{"compound": "PbSnSeTe", "space_group": "R3m", "system": "-3.6% biaxial strain in the (0001) plane", "method": "GGA-PBE", "V/N [Å3/atom]": 30}
{"compound": "Sr2FeNiO6", "space_group": "P4/mmm", "method": "AM05", "remark": "doubtful", "net magnetic moment μ [μB/atom]": 0.4, "experiment": "SrFe0.5Ni0.5O3 (alloy, Pm-3m): saturation moment per atom = 0.36 μB (5 K, SQUID magnetometry)"}
{"compound": "HfSSe", "space_group": "P21/m", "system": "-0.8% uniaxial strain along [001]", "method": "SevenNet-l3i5+D3(BJ) (machine-learned potential)", "remark": "without LO-TO splitting", "highest Γ-point phonon frequency [cm⁻¹]": 315}
{"compound": "GeBeSeTe", "space_group": "P-6m2", "method": "DFT-LDA", "calculated bandgap energy [eV]": 0.0}
{"compound": "Nb2NiCo3", "space_group": "P63/mmc", "method": "DFT-LDA", "electronic density of states near the Fermi level (within about 0.4 eV) [states/eV per atom]": 1.484}
{"compound": "WMnS2Se2", "space_group": "P3m1", "method": "PET-OMat-S (machine-learned potential)", "remark": "doubtful: it includes the strain energy of another functional's geometry", "enthalpy of formation [eV atom⁻¹]": -0.5}
{"compound": "cubic SrTiO3", "space_group": "Pm-3m", "system": "+1% uniaxial strain along [001]", "method": "PBEsol+U", "V/N [Å3/atom]": 12, "experiment": "unstrained SrTiO3 (Pm-3m): volume = 11.91 Å³/atom (diffraction)"}
{"compound": "GaVC2", "space_group": "P63mc", "method": "GGA-PBEsol", "me* [m0]": 0.76}
{"compound": "Si2GeSn", "space_group": "P-4m2", "system": "-1% uniaxial strain along [001]", "method": "GFN1-xTB (tight binding)", "wavenumber of the lowest-lying optical phonon at the Brillouin zone centre (negative if imaginary) [cm⁻¹]": 38.21}
{"compound": "ScNbO4", "space_group": "P-4m2", "system": "at 9 GPa", "method": "PBE0", "calculated minimum vertical band gap [eV]": 4.341, "experiment": "ScNbO4 (monoclinic wolframite-type, P2/c) at ambient pressure: band gap = 4.8 eV (powder, UV-vis diffuse reflectance)"}
{"compound": "ZrMoN2", "space_group": "P-6m2", "method": "PET-OMat-S (machine-learned potential)", "enthalpy of formation [eV atom⁻¹]": -0.9}
{"compound": "Ta2AsP", "space_group": "Imm2", "system": "+2.25% uniaxial strain along [100]", "method": "DFT-LDA", "remark": "doubtful", "electronic density of states near the Fermi level (within about 0.2 eV) [states/eV per atom]": 0.142}
{"compound": "ZnSnO2", "space_group": "P4mm", "method": "PBE+D3(BJ)", "wavenumber of the lowest-lying optical phonon at the Brillouin zone centre (negative if imaginary) [cm⁻¹]": 144.5, "⟨ε∞⟩": 6.164, "direction-averaged n(0)": 2.483}
{"compound": "ZrTiO4", "space_group": "Pmn21", "method": "GGA-PBE", "hole conductivity effective mass (directional harmonic mean) [m0]": 2.091}
{"compound": "ThCr2B6", "space_group": "Immm", "system": "-2% uniaxial strain along [001]", "method": "SevenNet-l3i5 (machine-learned potential)", "E_strain [meV/atom]": 4.164, "uniaxial stress σ (positive in tension) [GPa]": -6.988}
{"compound": "K3CO3F", "space_group": "R-3c", "system": "+1% biaxial strain in the (10-10) plane", "method": "GGA-PBE", "calculated minimum vertical band gap [eV]": 3.826}
{"compound": "MgLiSn", "space_group": "F-43m", "method": "DFT-LDA", "electronic density of states near the Fermi level (within about 0.2 eV) [states/eV per atom]": 0.412, "Fermi-surface average of vF [10⁵ m/s]": 8.462}
{"compound": "RuNiGeSi", "space_group": "Pm", "method": "MACE-MPA-0 (machine-learned potential)", "remark": "without LO-TO splitting", "highest Γ-point phonon frequency [cm⁻¹]": 350}
{"compound": "rutile TiO2", "space_group": "P42/mnm", "system": "-3% biaxial strain in the (100) plane", "method": "GGA-PBE", "V/N [Å3/atom]": 10, "experiment": "unstrained TiO2 (P42/mnm): volume = 10.39 Å³/atom (diffraction)"}
{"compound": "In8Te2Se5S", "system": "two-dimensional (2D) nanosheet, +1.5% uniaxial strain in its plane, at right angles to a shortest lattice vector", "method": "HSE06@PBE", "valence band maximum below the vacuum level [eV]": 6.2}
{"compound": "spinel Y2CdS4", "space_group": "Fd-3m", "system": "+3% biaxial strain in the (001) plane", "method": "r²SCAN", "V/N [Å3/atom]": 26}
{"compound": "NbMo3Se8", "space_group": "P-6m2", "method": "GGA-PBE", "remark": "doubtful: it includes the strain energy of another functional's geometry", "enthalpy of formation [eV atom⁻¹]": -0.7}
{"compound": "Sr2TiSnO6", "space_group": "I4/m", "system": "+1% uniaxial strain along [110]", "method": "GGA-PBE", "calculated minimum vertical band gap [eV]": 2.786}
{"compound": "Y2Sc2InN5", "space_group": "R3m", "method": "GGA-PBE", "remark": "doubtful: it includes the strain energy of another functional's geometry", "enthalpy of formation [eV atom⁻¹]": -1.4}